Hg3Pb3S4Se2 [P3m1]; r2SCAN; orientationally averaged effective hole mass (harmonic average) 0.215 m_e
VBi2CuO6 [C2/m]; HSE06 (remark: doubtful: a missing or small moment may come from starting with too little spin, or none); E_f -1.33 eV/atom
AgCu [P-6m2]; optB88-vdW; density of states N(E) averaged over approximately EF ± 0.2 eV 0.302 states/eV per atom; mean Fermi speed 11.67 10⁵ m/s; ħω_p (directional average) 8.720 eV; basal-plane Drude plasma energy ħω_p 8.726 eV; Drude plasma energy ħω_p along the c axis 8.710 eV; ρ × λ (directional average) 7.926 10⁻¹⁶ Ω m²
aluminum antimonide (AlSb) [P42/mnm], -0.5% uniaxial deformation along [110]; SCAN+rVV10; V/N 30.7 Å^3/atom [experiment: unstrained AlSb (F-43m): volume = 28.86 Å³/atom (diffraction)]